Simulation summary

According to r²SCAN+rVV10, C4H8Li2N8O10 (P-1) has a nearest neighbours (O–H) of 0.97 Å, a nearest neighbours (O–N) of 1.25 Å, a nearest neighbours (C–N) of 1.31 Å, a nearest neighbours (N–N) of 1.32 Å and a nearest neighbours (Li–O) of 1.95 Å. According to DFT (r2SCAN), MnFeSi (P-62m) has a log moment slope with log volume of 0.66 and a hydrostatic bulk modulus of 169 GPa. According to DFT (r2SCAN), NaLuP2S6 (P-1) has a r2SCAN gap without the coupling of 2.90 eV. Measurements on Cr2Te3 (P-31c) find a net moment of 0.8 μB/atom (from magnetisation measurements). According to DFT (r2SCAN), Cr2Te3 (P-31c) has a net moment of 1.21 μB per atom. According to DFT (r2SCAN), Mg2RhAu4 (I4/mmm) has a wavelength (dip in reflectance) of 550 nm and a reflectance (dip in reflectance) of 52 %. According to DFT (r2SCAN), NaPd6Si4 (P-6m2) has a states at the Fermi level per eV per atom of its element (Pd 4d) of 0.16 and a states at the Fermi level per eV per atom of its element (Si 3p) of 0.35. In experiments on SrCO3 (Pnma), the refractive index is 1.61 (at 589 nm). In experiments on SrCO3 (strontianite, Pnma), the size of the birefringence is 0.15 (single crystal, at 589 nm). According to r²SCAN shifted to the HSE06 gap, post-aragonite SrCO3 (Pmmn) has a refractive index at long wavelengths of 1.71, an electronic permittivity of 2.93, a refractive index at 589 nm of 1.73, a birefringence at long wavelengths of 0.178, a birefringence at 589 nm of 0.187 and a Abbe number of 64. According to DFT (r2SCAN), Ba4HfO6 (R-3c) has an elastic constant (C11) of 130 GPa, an elastic constant (C12) of 59.9 GPa, an elastic constant (C13) of 46.8 GPa, an elastic constant (C33) of 196 GPa, an elastic constant (C44) of 34.4 GPa and an elastic constant (C14) of 0.9 GPa.